[evGW0] sillenite-type Bi12GeO20, on the r2SCAN structure: theoretical least direct gap = 4.28 eV
[r2SCAN0] trirutile ZnTa2O6: theoretical least direct gap = 5.66 eV; vs experiment: ZnTa2O6 (Pbcn): band gap = 4.36 eV
[RPBE] cubic SrF2 in Fm-3m: theoretical least direct gap = 6.92 eV
[r2SCAN0] brown phase BaNd2CuO5 (remark: 4f levels left out): theoretical least direct gap = 4.98 eV
[evGW0] lorandite (TlAsS2), on the r2SCAN+rVV10 structure: theoretical least direct gap = 2.81 eV; vs experiment: band gap = 2.25 eV (lorandite, single crystal, polarized optical spectroscopy)
[mTASK] monoclinic Na2CdGe2S6 in Cc, on the r2SCAN structure: theoretical least direct gap = 3.79 eV
[r2SCANh] NaCl-type SrSe, on the r2SCAN+rVV10 structure: theoretical least direct gap = 3.80 eV; vs experiment: smallest direct gap = 4.47 eV (single crystal, optical spectra)
[an optimally tuned hybrid with spin-orbit coupling] omeiite (OsAs2) in Pnnm, on the r2SCAN structure: theoretical least direct gap = 1.14 eV
[QSGW with the vertex] orthorhombic Cs2Hg3S4 in Ibam, on the r2SCAN+rVV10 structure: theoretical least direct gap = 3.56 eV; vs experiment: band gap = 2.81 eV (direct)
[HSE06] chalcopyrite AgGaS2 in I-42d: theoretical least direct gap = 2.24 eV; vs experiment: band gap = 2.68 eV (chalcopyrite)
[PBE0] orthorhombic Na2Ga2GeS6 in Fdd2, on the r2SCAN structure: theoretical least direct gap = 4.56 eV; vs experiment: band gap = 3.1 eV
[HISS] monoclinic Na2ZnGe2S6 in Cc, on the r2SCAN structure: theoretical least direct gap = 4.01 eV; vs experiment: band gap = 3.25 eV
[PBE0] orthorhombic Cs2CdGe3S8 in P212121: theoretical least direct gap = 4.31 eV; vs experiment: band gap = 3.38 eV (orthorhombic)
[HSE06] K2Si4O9 wadeite: theoretical least direct gap = 6.95 eV
[LDA] SrTa2O6 in Pnma: theoretical least direct gap = 3.41 eV; vs experiment: band gap = 4.4 eV (orthorhombic)
[r2SCAN+U] spinel FeV2O4: theoretical least direct gap = 1.12 eV